MnFe5GeGa (Amm2, #38), +1.5% uniaxial strain along [010], other dimensions held by GGA-PBEsol → total magnetic moment per atom 1.4 μB per atom
TiCu2Ga5 (I4/mmm), +0.5% biaxial strain in the (001) plane by r²SCAN → volume per atom 14 Å3/atom
Co2Pt2Ni3 (Cm, #8) by r²SCAN → volume per atom 12 Å3/atom
PtRu8 (I4/mmm, #139) by r²SCAN → DOS within ~0.2 eV of EF 1.030 states/eV per atom
TaRhCu2Ni2 (Imm2, #44) by r²SCAN → density 11.95 g/cm3, mean nearest-neighbour distance 2.464 Å, cell length a 4.680 Å, cell parameter along the b axis 4.726 Å, lattice parameter c 6.637 Å, mean distance d_avg of the 16 nearest atoms from the Ta site 2.787 Å
ZnPb4S2Se3 (I-4m2) by SevenNet-l3i5 (machine-learned potential) → volume per atom 35 Å3/atom
PbMgSSe (Cm, #8) by GGA-PBEsol → volume per atom 23 Å3/atom
MnSn2O2Cl2 (C2/m, #12), spins parallel by HSE → largest single-site spin moment (m_max) 4.548 μB
thiospinel NiCo2S4 by PET-MAD-S 1.6 (machine-learned potential) → volume per atom 14 Å3/atom
Mg2HgZnTe4 (P3m1) by mBEEF → me* 0.09 m₀
C4H11NO2Te (Pmn21, #31) by r2SCAN+D3(BJ) → volume per atom 9 Å3/atom
GaSc3N3As (P3m1, #156) by SevenNet-l3i5 (machine-learned potential) (remark: doubtful: it relaxed to a cell whose proportions differ from the given one's by over 8%) → E_f -1.1 eV/atom
Co2Ga2Se5 (P-3m1, #164), at 3 GPa by rVV10 → total magnetic moment per atom 0.2 μB per atom
PdCu (R-3m) by RPA@r2SCAN → E_f -0.1 eV/atom; vs measured: PdCu (Pm-3m): formation enthalpy = -25.3 kJ/mol
AuNi3Sn3 (Cm, #8) by PET-OMat-S (machine-learned potential) → bulk modulus B0 104 GPa
CaPdSn (P21/c, #14) by AM05 (remark: doubtful: it includes the strain energy of another functional's geometry) → E_f -0.7 eV/atom
AgBa2Fe2N3 (Cc) by MACE-MPA-0 (machine-learned potential) → bulk modulus B0 58 GPa
SnTiS2Se2 (P-1, #2), on the lattice of SnSiS2Se2 by HSE06+D3(BJ) → calculated Eg 0.0 eV
TiCr2Pd9 (P4/mmm, #123) by HSE → E_f -0.4 eV/atom
La4SnSe3 (I4/mmm, #139) by AM05 → DOS within ~0.2 eV of EF 0.450 states/eV per atom
C20H8N2S4 (P21, #4), at 1.5 GPa by r2SCAN+D3(BJ) → me* 7.44 m₀
NbSe2Cl2, sheet, +2% uniaxial strain in its plane, at right angles to a shortest lattice vector, other dimensions held by HLE17 → mh* (harmonic average over directions) 8.128 m₀
Au2InAsSe4 (I-4, #82), on the lattice of Au2GaAsSe4 by HSE12s → calculated Eg 0.9 eV
SbCl5 (P21/c, #14), at 2 GPa by r2SCAN+D4 → volume per atom 25 Å3/atom; vs measured: SbCl5 (P21/c) at ambient pressure: volume = 27.27 Å³/atom (diffraction)
cubic double perovskite Ba2FeMoO6 by GGA-PBEsol → volume per atom 13 Å3/atom; vs measured: volume = 13.13 Å³/atom (diffraction)
Cd5Se4Te (R3m, #160) by AM05 (remark: doubtful: the gap is so narrow that the bands may be crossed or inverted) → calculated smallest direct gap 0.095 eV; vs measured: CdSe0.8Te0.2 (alloy, P63mc): band gap = 1.56 eV (film, optical absorption)
HfN (P-62m, #189) by MS2 → calculated Eg 0.0 eV; vs measured: HfN (Fm-3m): band gap = 0 eV (a metal, no gap)
La2MoO6 (I-42m, #121), at 6 GPa by GGA-PBEsol → volume per atom 15 Å3/atom; vs measured: La2MoO6 (I-42m) at ambient pressure: volume = 14.85 Å³/atom (diffraction)
Al4BPAs4 (Imm2, #44), on the lattice of Ga4BPAs4 by evGW0@r2SCAN → calculated Eg 1.5 eV
In3GaSb4 (I-42m, #121), -2% uniaxial strain along [110] by r²SCAN → mean transverse normal strain 0.555 %
AuAgCl6 (P312, #149), +1.5% biaxial strain in the (0001) plane by HSE → volume per atom 25 Å3/atom
SrS3 (P-421m, #113) by AM05 → me* 0.53 m₀